Simulation summary

formula	symmetry	system	method	result	lab value
orthorhombic RhIrO4	Cmmm	-	r2SCAN meta-GGA	E_f -0.98 eV atom⁻¹	-
K3Au3As2	R-3m	-	r²SCAN+rVV10	dielectric factor 1/ε∞ − 1/ε_0 in the Fröhlich cooling rate 0.0454	-
rhombohedral LiMnSb	R-3m	-	r2SCAN meta-GGA	energy separation to the next band at the valence band maximum 0.00 eV; minimum CB to CB+1 separation ΔE_min around the CBM 0.17 eV; smallest separation ΔE_min to the next band for near-edge hole states 0.00 eV	-
beta-PbF2	-	-	r2SCAN meta-GGA	calculated band gap volume deformation potential 0.37 eV; pressure coefficient of the energy gap (dE_g/dp) -4.8 meV per GPa; calculated derivative of the smallest direct bandgap with respect to ln V 0.25 eV	-
orthorhombic BiTeCl	Pnma	-	HSE06 hybrid DFT	calculated band-gap energy 1.92 eV	BiTeCl (P63mc): band gap = 0.77 eV (an absorption edge that doping may raise slightly, at 5 K, by infrared transmission, on thin flakes)
trigonal Sr3Mg2Cu2P4	P-3m1	-	DFT (PBE)	lightest principal electron mass 0.64 m0; electron effective mass in the heaviest direction 0.80 m0; m*_DOS,e 1.40 m0; CB to CB+1 separation ΔE at the CBM k-point 0.16 eV; minimum CB to CB+1 separation ΔE_min around the CBM 0.05 eV; hole effective mass in the lightest direction 0.23 m0	-
YPaPt4	P4/mmm	-	r2SCAN meta-GGA	ρ 15.63 g/cm^3; signed distance to the hull of all other phases (positive above) 11 meV/atom; energy of cohesion 6.73 eV atom⁻¹; DOS at EF 0.37 per eV per atom	-
monoclinic LiSi(HF2)F4	C2/c	-	HSE06 hybrid DFT	calculated band-gap energy 10.03 eV	-
MgGa2I4	C2/m	-	r2SCAN meta-GGA	electronic contribution to the dielectric constant from r2SCAN 5.89	-
orthorhombic NbI2Cl3	Pmmn	-	r²SCAN+rVV10, an upper bound	energy gain from the polar distortion 0.0 meV/atom; polarisation reversal barrier 0.0 meV/atom	-
Li6Au3In2Sb	I-4m2	-	r²SCAN, from the optical spectrum	ωp,intra 5.48 eV	-
monoclinic SrHg2O2	C2/m	-	r²SCAN+rVV10	ρ 8.85 g/cm^3; signed distance to the hull of all other phases (positive above) 22 meV/atom; energy of cohesion 3.30 eV atom⁻¹	-
Na3VO3Se	R3c	gap: G0W0	the Bethe-Salpeter equation (on r²SCAN's bands, from G0W0's gap)	calculated first bright exciton energy (based on the G0W0 gap) 3.64 eV	-
trigonal ThZnP2	P3m1	-	r2SCAN meta-GGA	E_f -0.92 eV atom⁻¹	-
tetragonal PdAuAl4	I4_1/amd	-	r2SCAN meta-GGA	V/N 17.6 Å³/atom	-
monoclinic Sr2ScNbO6	P2_1/c	-	HSE06 hybrid DFT	calculated minimum direct band gap 4.61 eV	-